crystal & space group & case & experiment & functional & remark & maximum atom-resolved spin moment [Bohr magnetons] \\
\hline
RbCo3O6 & - & (010) film, about 13 Å thick (on the ordered crystal's own axes), with Rh for the outermost Co & - & HSE12 & - & 1.144 \\
Pb2FeTaO6 & I4/m & (100) surface, 5.6 Å film & - & GGA-PBEsol & not the ground state & 3.598 \\
LiFeAl2O6 & C2/m & - & - & WC & not the ground state & 2.332 \\
NiV2O6 & C2/c & - & - & HSE & - & 1.755 \\
Al$_2$SSe$_2$ & I4$_1$md, tetragonal & Cl$_\text{S}$ center, substitution level 1/6 & - & TASK & - & 0.134 \\
MoCoGe & - & (001)-oriented film, thickness: approx. 14 Å, indexing: ordered cell, substitution: Ta for outermost Mo & - & GGA-PBEsol & doubtful & 0.298 \\
Ag2MnAlS4 & No. 5 & - & - & HSE & - & 4.292 \\
macedonite (PbTiO$_3$) & - & Re$_\text{Pb}$ center, substitution level 1/8 & - & r²SCAN & doubtful & 1.483 \\
Ga$_2$Al$_5$BAs$_8$ & Fmm2, orthorhombic & neutral Vac$_\text{As}$ center (site 2 of 4), 32-atom supercell & - & r²SCAN & - & 0.140 \\
InSnCrF$_6$ & P3, trigonal & two-dimensional crystal, 2-layer slab & - & HSEsol & - & 2.875 \\
Ni2AsPO8 & Imm2 & - & - & r²SCAN & - & 1.002 \\
Mn$_2$Ta$_2$O$_7$ & C2/m, monoclinic & (010)-oriented surface, 8.9 Å thick film & - & HSE & not the ground state & 4.377 \\
Se$_{36}$S$_{17}$I & C2, monoclinic & - & - & r2SCAN+rVV10 & - & 0.186 \\
Cr2GaN & R3m & - & Cr2GaN (P63/mmc): ordered moment = 1.56 μB (for Cr, 6 K, neutron powder diffraction) & r²SCAN & doubtful: differences from other cells or methods may come from unequal k-meshes, smearings or other settings & 2.259 \\
La$_3$NbO$_7$ & Pnma, orthorhombic & Sr$_\text{La}$ center (6-fold site), substitution level 1/12 & - & RS-DDH & - & 0.148 \\
CsCrTe$_2$ & C2/m, monoclinic & - & - & B3LYP & - & 3.323 \\